Simulation summary

Compound; Space group; Case; Method; Result; observed
Cr2AlB2 MAB phase; -; -1% (100) biaxial strain; PBEsol; "cell length a 2.915 Å; cell length b 10.87 Å; length of lattice vector c 2.872 Å; crystal density 5.570 g/cm³; nearest-neighbor distance averaged over all atoms 2.003 Å; minimum first-shell coordination distance d_min of Cr 2.140 Å"; Cr2AlB2 (Cmmm): a = 2.939, b = 11.06, c = 2.971 Å (powder X-ray diffraction, on the paper's own axes)
LuV4Cr3O12; C2/m; -; PBE+U; "cell length a 10.55 Å; cell length b 7.478 Å; length of lattice vector c 7.500 Å; conventional unit-cell parameter β 134.3 deg"; -
NbMo3; Cmmm; -; PBE; "cell length a 3.192 Å; cell length b 4.531 Å; length of lattice vector c 9.021 Å; crystal density 9.691 g/cm³; nearest-neighbor distance averaged over all atoms 2.729 Å"; -
PdNiGeSi; Pmn2_1; +4.5% (001) biaxial strain; PBE; "cell length a 3.633 Å; cell length b 5.785 Å; length of lattice vector c 5.724 Å; crystal density 7.340 g/cm³; nearest-neighbor distance averaged over all atoms 2.410 Å; minimum first-shell coordination distance d_min of Pd 2.371 Å"; -
NbSiC2; P6_3mc; -; PBEsol; "cell length a 3.202 Å; length of lattice vector c 10.97 Å; crystal density 4.944 g/cm³; nearest-neighbor distance averaged over all atoms 1.954 Å"; -
PdNiTe4; P2/m; +3% (001) biaxial strain; PBE+D3(BJ); "cell length a 5.225 Å; cell length b 4.048 Å; length of lattice vector c 6.708 Å; crystal density 7.908 g/cm³; nearest-neighbor distance averaged over all atoms 2.616 Å; minimum first-shell coordination distance d_min of Pd 2.697 Å"; -
MoRh; R-3m; -1% (0001) biaxial strain; PBEsol; "cell length a 2.694 Å; length of lattice vector c 13.51 Å; crystal density 11.67 g/cm³; nearest-neighbor distance averaged over all atoms 2.694 Å; minimum first-shell coordination distance d_min of Rh 2.694 Å; largest Rh–ligand distance in the first coordination shell 2.736 Å"; -
Ti2SiGe; Pmma; +4.5% (100) biaxial strain; PBEsol; "cell length a 6.202 Å; cell length b 3.648 Å; length of lattice vector c 6.275 Å; crystal density 4.596 g/cm³; nearest-neighbor distance averaged over all atoms 2.608 Å; minimum first-shell coordination distance d_min of Ge 2.608 Å"; -